compound & space group & system & measured & theory & calculated energy band gap [eV] \\
\hline
Ga2GeNa2S6 & #43 & - & band gap 3.1 eV & revPBE & 2.60 \\
scacchite (MnCl2) & R-3m & - & - & DFT-HSE06 & 5.28 \\
zinc-blende BeS & F-43m & on the r2SCAN structure & band gap 5.5 eV & PBEsol with ACBN0's U's & 4.44 \\
chalcopyrite silver aluminium sulfide & #122 & at the r2SCAN geometry & band gap 3.13 eV (single crystal, room-temperature gap) & G₀W₀@HSE06 & 3.72 \\
CrSb2 & Pnnm & - & band gap 0.14 eV (marcasite/loellingite type, 200 to 260 K, thermal gap, from slope Eg/2kT, resistivity vs temperature) & HSEsol & 0.00 \\
TlAsS2 & P21/c & - & band gap 1.8 eV (lorandite) & DFT-HSE06 & 2.51 \\
BFe2O12P3 & #176 & - & - & r2SCAN0 & 5.65 \\
MgO & Fm-3m & - & band gap 7.83 eV & r2SCAN0 & 8.11 \\
omeiite (OsAs2) & Pnnm & on the r2SCAN structure & band gap 0.9 eV (powder, 300 K, optical reflectance) & DFT-HSE06 & 1.28 \\
magnesium plumbide (Mg2Pb) & #225 & at the r2SCAN geometry & - & G₀W₀@r2SCAN & 0.44 \\
B3KO9Zn4 & #13 & at the r2SCAN geometry & - & G₀W₀@r2SCAN & 5.91 \\
germanium-I & - & at the r2SCAN geometry & - & HSE06 with spin-orbit coupling & 0.66 \\
cobalt triphosphide skutterudite & - & at the r2SCAN geometry & band gap 0.43 eV (skutterudite, 298 K) & HISS & 0.44 \\
zinc selenite (ZnSeO3) & #61 & - & - & DFT-r2SCAN & 4.68 \\
CsLu7S11 & #64 & - & - & revPBE & 2.09 \\
Zn2In2S5 & R3m & - & band gap 2.65 eV (IIIa, 77 K, direct, E perpendicular to c, reflection) & rVV10 & 0.00 \\
lithium nitrate (LiNO3) & #167 & - & - & r2SCAN0 & 6.47 \\
zincblende indium antimonide & - & at the r2SCAN+rVV10 geometry & band gap 0.16 eV & GLLB-SC & 0.00 \\
SeO2 & P42/mbc & - & - & AM05 & 3.45 \\
corundum-type Mg4O9Ta2 & - & at the r2SCAN geometry & - & G₀W₀@HSE06 & 7.31 \\
B1 potassium iodide & - & at the r2SCAN+rVV10 geometry & band gap 6.2 eV (B1 (NaCl-type)) & PBE0 & 5.72 \\
chalcopyrite copper aluminum diselenide & - & at the r2SCAN geometry & band gap 2.72 eV (298 K, direct) & HISS & 2.83 \\
O6RbTe2Y & #62 & at the r2SCAN geometry & - & DD-r2SCANH with spin-orbit coupling & 5.60 \\
AsNaSe2 & #61 & at the r2SCAN+rVV10 geometry & AsNaSe2 (Pc): band gap 1.75 eV (powder, optical absorption edge) & PBE0 & 2.31 \\